DFT results

trigonal Ge2 S1 Te3 (space group P-3m1, trigonal) by rev-vdW-DF2 → volume per atom 25.5 Å³/atom
HfZr2TiTe8 (space group P2/m), at 4 GPa by rVV10 → volume per atom 27.7 Å³/atom
orthorhombic As1 Ga1 In1 P1 (space group P2221, orthorhombic) by DFT-HSE06 → volume per atom 24.2 Å³/atom
MgRuIrSn (space group F-43m) by MACE-MPA-0 (machine-learned potential) → volume per atom 16.0 Å³/atom
orthorhombic Al2 In1 Sb3 (space group Imm2, orthorhombic) by DFT-r2SCAN → volume per atom 31.3 Å³/atom
cubic Cl6 Cs1 Na1 Rb1 Y1 (space group F-43m, cubic), -2.4% biaxial strain in the (001) plane by DFT-r2SCAN → volume per atom 29.3 Å³/atom
tetragonal Ag1 Al6 Sn1 (space group P4/mmm, tetragonal) by DFT-r2SCAN → volume per atom 17.5 Å³/atom
Ba3SrPd4Te4 (space group C2) by DFT-PBEsol → volume per atom 27.9 Å³/atom
cubic Cl4 Si1 (space group I-43m, cubic) by DFT (LDA) → volume per atom 28.9 Å³/atom
trigonal As1 O6 Sr1 V1 (space group P312, trigonal) by DFT-r2SCAN → volume per atom 12.7 Å³/atom
tetragonal B1 Cd1 Li1 N2 (space group I-4m2, tetragonal) by DFT-PBEsol → volume per atom 14.5 Å³/atom
Cu2HgSnSeTe3 (space group Cm) by N12 → volume per atom 28.5 Å³/atom
tetragonal Al2 Te3 (space group I41md, tetragonal) by PET-MAD-S 1.6+D3(BJ) (machine-learned potential) → volume per atom 34.6 Å³/atom
monoclinic Ge3 S1 Se1 Te1 (space group C2/c, monoclinic) by DFT-r2SCAN → volume per atom 23.0 Å³/atom
trigonal Cu3 Lu1 P2 (space group P-3m1, trigonal) by DFT-PBEsol → volume per atom 14.0 Å³/atom
tetragonal Cu2 Mn1 Rh5 (space group I4/mmm, tetragonal), +1.6% biaxial strain in the (100) plane by DFT-PBEsol → volume per atom 13.0 Å³/atom
tetragonal Ce1 Cu2 Si2 (space group I4/mmm, tetragonal) by DFT-PBEsol → volume per atom 15.8 Å³/atom [measured: volume 16.59 Å³/atom (198 K, diffraction)]
rhombohedral Al3 As3 In4 P4 (space group R3m, rhombohedral) by DFT-PBEsol → volume per atom 24.3 Å³/atom
tetragonal Mn2 Ni1 Sn1 (space group P4/mmm, tetragonal) by DFT-PBEsol → volume per atom 13.5 Å³/atom
rhombohedral Al3 Fe3 Si1 (space group R-3m, rhombohedral) by DFT-PBEsol → volume per atom 12.4 Å³/atom
orthorhombic Al1 In3 N5 Y1 (space group Imm2, orthorhombic) by DFT-PBEsol → volume per atom 14.8 Å³/atom
rhombohedral Sc2 Se1 Te2 (space group R3m, rhombohedral), +2.4% biaxial strain in the (0001) plane by rev-vdW-DF2 → volume per atom 28.3 Å³/atom
monoclinic Al1 Au8 Zn2 (space group C2/m, monoclinic), -3% biaxial strain in the (100) plane by DFT-PBEsol → volume per atom 16.1 Å³/atom
rhombohedral Ag6 Au1 (space group R-3m, rhombohedral), at 2.5 GPa by DFT-r2SCAN → volume per atom 17.1 Å³/atom